DFT results

Crystal  Symmetry  Functional  Remark  Result  experiment
CsNaSeF6  P312  HSE06  -  calculated direct gap E_g^dir 5.86 eV; calculated electronic band gap E_g with SOC included 5.70 eV  -
PbTe  I4/mmm  HSE06  -  calculated direct gap E_g^dir 1.19 eV; calculated electronic band gap E_g with SOC included 0.15 eV; calculated direct gap E_g,dir with spin-orbit coupling included 0.60 eV  PbTe (NaCl type, Fm-3m): band gap 0.29 eV (at L); PbTe (rocksalt, Fm-3m): smallest direct gap 0.32 eV (300 K)
Ca3TaAs3O  Pnma  HSE06  -  calculated direct gap E_g^dir 1.95 eV; calculated electronic band gap E_g with SOC included 1.89 eV; calculated direct gap E_g,dir with spin-orbit coupling included 1.92 eV  -
Y4C7  P2_1/c  HSE06  -  calculated direct gap E_g^dir 0.67 eV; calculated electronic band gap E_g with SOC included 0.31 eV; calculated direct gap E_g,dir with spin-orbit coupling included 0.67 eV  -
C15H9Br3N2O4S  P-1  r²SCAN+rVV10  -  calculated direct gap E_g^dir 2.71 eV  -
francisite-type BiCu3O2(SeO3)2Br  -  r²SCAN+rVV10  -  calculated direct gap E_g^dir 1.03 eV; calculated electronic band gap E_g with SOC included 0.87 eV  -
RbAsH2  Pmmn  HSE06  -  calculated direct gap E_g^dir 2.43 eV; calculated electronic band gap E_g with SOC included 2.43 eV  -
K2PaNpO6  Fm-3m  HSE06  -  calculated direct gap E_g^dir 2.79 eV  -
Li4Mn3Fe(BO3)4  P1  HSE06  -  calculated direct gap E_g^dir 3.88 eV  -
K2Cu2HgBr6  C2/m  HSE06  -  calculated direct gap E_g^dir 1.26 eV; calculated electronic band gap E_g with SOC included 1.25 eV; calculated direct gap E_g,dir with spin-orbit coupling included 1.25 eV  -
Ca2PN3  Cmce  GW (G0W0 from r²SCAN)  -  calculated direct gap E_g^dir 4.63 eV; renormalisation factor Z at the valence-band maximum 0.78; QP renormalization factor Z_CBM 0.82  -
C9H11ClCu2O10  Cmcm  HSE06  -  calculated direct gap E_g^dir 4.00 eV  -
double perovskite Ba2ScSbO6  -  HSE06  -  calculated direct gap E_g^dir 5.40 eV; calculated electronic band gap E_g with SOC included 5.35 eV; calculated direct gap E_g,dir with spin-orbit coupling included 5.40 eV  band gap 4.2 eV (powder, diffuse reflectance)
NaLiMgSe2  P3m1  HSE06  -  calculated direct gap E_g^dir 3.10 eV; calculated electronic band gap E_g with SOC included 2.97 eV; calculated direct gap E_g,dir with spin-orbit coupling included 2.97 eV  -
RaPbSn  P3m1  r2SCAN  -  calculated direct gap E_g^dir 0.18 eV; calculated electronic band gap E_g with SOC included 0.00 eV  -
Na2BaNb2O7  Imm2  HSE06  -  calculated direct gap E_g^dir 4.48 eV; calculated electronic band gap E_g with SOC included 3.86 eV  -
C12H8N4Nd2O14  C2/c  HSE06  4f levels left out  calculated direct gap E_g^dir 4.54 eV  -
C15H13Cl2NO2  P-1  r²SCAN+rVV10  -  calculated direct gap E_g^dir 3.28 eV  -
orthorhombic LiVO(PO4)  -  HSE06  -  calculated direct gap E_g^dir 3.40 eV  -
KYPo2  R-3m  HSE06  -  calculated direct gap E_g^dir 2.48 eV; calculated electronic band gap E_g with SOC included 0.80 eV; calculated direct gap E_g,dir with spin-orbit coupling included 1.61 eV  -
alpha-GaPO4  P3121  GW (G0W0 from r²SCAN)  -  calculated direct gap E_g^dir 8.45 eV; renormalisation factor Z at the valence-band maximum 0.81; QP renormalization factor Z_CBM 0.86; calculated electronic band gap E_g with SOC included 8.31 eV; calculated direct gap E_g,dir with spin-orbit coupling included 8.45 eV  band gap 7.1 eV
Ba5InSe6  C2/m  HSE06  -  calculated direct gap E_g^dir 0.64 eV  -
Sb2O3(TeO3)2  P2_1/c  r2SCAN  -  calculated direct gap E_g^dir 3.29 eV; calculated electronic band gap E_g with SOC included 3.24 eV  -
Na2TlMnCl6  R3  r²SCAN+U+rVV10  -  calculated direct gap E_g^dir 0.78 eV; calculated electronic band gap E_g with SOC included 0.57 eV  -